First-principles data

With PET-OMAD-S (machine-learned potential), we obtain for lithium antimonate (LiSbO3) (space group R-3c, #167) a cell volume per atom of 10.5 A^3/atom. When LiSbO3 (Pnna) is measured, the volume is 10.78 Å³/atom (diffraction). Calculations on Lu3ScH4O4Se4 (space group Cm, #8) with DFT-PBEsol yield a cell volume per atom of 15.1 A^3/atom. With rev-vdW-DF2, we obtain for Zr2NiPdBi2 (space group Pmm2) a cell volume per atom of 23.2 A^3/atom. Calculations on Mg3Ir2PdIn3 (space group P-62m, #189) with DFT (r2SCAN) yield a cell volume per atom of 18.0 A^3/atom. With HISS, we obtain for CaPdTeO6 (space group P312, #149) a cell volume per atom of 12.7 A^3/atom. With DFT (r2SCAN), we obtain for SrPbSe2 (space group P4/mmm, #123) a cell volume per atom of 30.1 A^3/atom. With DFT (r2SCAN), we obtain for Ca2Ag3Au5P4 (space group Pm, #6) a cell volume per atom of 19.0 A^3/atom. With DFT-PBEsol, we obtain for Zr2TiPt2NiGe3 (space group Imm2, #44) a cell volume per atom of 17.7 A^3/atom.